First-principles data

| Compound | Space group | System | Theory | Remark | Result | expt. |
|---|---|---|---|---|---|---|
| rhombohedral perovskite BiAlO3 | - | point defect Pb_Al, sublattice concentration 1/8 | PBE | - | total spin moment m_s of the cell 1 Bohr magnetons; largest single-site spin moment (m_max) 0.238 Bohr magnetons | - |
| Cu2 S1 Te1 | P4mm | atomically thin sheet, 2-layer | LDA | doubtful | vacuum work function 4.99 eV | - |
| face-centered cubic Co | - | (001)-oriented surface, t_film = 12.3 Å | PBE | - | vacuum work function 4.65 eV | Co (fcc, Fm-3m): work function 5 eV |
| Na3As-type Na3Sb | - | (10-10)-oriented surface, t_film = 9.2 Å | RPBE | doubtful: it includes the strain energy of another functional's geometry | surface formation energy 0.63 J m⁻² | - |
| fluorite-type TiH2 | - | (111)-oriented surface, t_film = 7.7 Å | PBE | - | vacuum work function 4.15 eV | - |
| Pb2 Se1 Te1 | Pmc21 | - | PBEsol | - | E_form -0.42 eV per atom | - |
| Co1 Fe1 Ni1 | I4mm | - | r2SCAN | - | N(E) within ~0.4 eV of E_F 0.764 states/eV per atom; spin polarization around the Fermi energy -66.44 %; largest single-site spin moment (m_max) 2.874 Bohr magnetons | - |
| SnPbSi3CGe4 | Cm | - | PBE | - | mean atomic volume 22.3 Å³ per atom | - |
| Pb6 S3 Se1 Te2 | P2/m | (110)-oriented surface, t_film = 7.6 Å | LDA | doubtful: it includes the strain energy of another functional's geometry | surface formation energy 0.55 J m⁻² | - |
| Ge1 Si1 Ti2 | C2/m | - | PET-OMAD-S (machine-learned potential) | - | incompressibility 122 GPa | - |
| Br1 Cd1 I1 | P3m1 | atomically thin sheet, 2-layer | PBE+D3(BJ) | - | cleavage energy 0.23 J m⁻² | - |
| O5 P1 Ta1 | C2/c | - | r2SCAN | - | cell length a 7.451 Å; b-axis lattice constant 7.375 Å; length of lattice vector c 7.422 Å | - |
| P2 W1 | Cmc21 | (010)-oriented surface, t_film = 11.1 Å | PBEsol | - | vacuum work function 4.94 eV | - |
| HfNb2VC4 | R3m | (11-20) surface, 6.3 Å film | r2SCAN | - | N(E) within ~0.2 eV of E_F 0.421 states/eV per atom | - |
| Cd4HgTe5 | I-4 | (100) surface, 10.3 Å film | PBE0@PBE | - | valence band maximum below the vacuum level 5.96 eV | - |
| TaMoN2 | P-3m1 | - | PBEsol | - | single-crystal elastic constant C13 213.5 GPa; single-crystal elastic constant C33 819.0 GPa; single-crystal elastic constant C44 286.9 GPa | - |
| B1 Co1 Fe1 | Ima2 | (010)-oriented surface, t_film = 5.0 Å | PBEsol | - | N(E) within ~0.2 eV of E_F 0.907 states/eV per atom; spin polarization around the Fermi energy -39.62 %; largest single-site spin moment (m_max) 2.537 Bohr magnetons | - |
| S-phase MgCuAl2 | - | neutral point defect V_Mg, pure-element reservoirs, 32-atom supercell | PET-OMAD-S (machine-learned potential) | - | formation energy E_f 1.34 eV | - |
| O8 Ti3 Zr1 | Cmmm | (100)-oriented surface, t_film = 9.9 Å | PBE | - | surface formation energy 0.74 J m⁻² | - |
| In2GaAl2As5 | Cm | (010) surface, 8.3 Å film | HSE06@PBE | - | CBM depth below vacuum 3.72 eV | - |
| tetragonal FeTe | P4/nmm | atomically thin sheet, 3-layer | LDA | - | vacuum work function 4.58 eV | FeTe (P4/nmm): work function 4.43 eV (film, 10 layers, (001) face, UPS) |
| Na2MnCl4 | Pbam | (010) surface, 6.0 Å film | PBE | - | valence band maximum below the vacuum level 5.40 eV | - |
| Sb2 Se3 | Pnma | - | HSEsol | doubtful | calculated maximum bandgap in the neighbourhood of the Fermi energy 1.269 eV; calculated highest occupied to lowest unoccupied eigenvalue gap 1.269 eV | band gap 1.2 eV (300 K) |
| wolframite-type ScTaO4 | P2/c | (010)-oriented surface, t_film = 17.0 Å | PBEsol | - | surface formation energy 0.94 J m⁻² | - |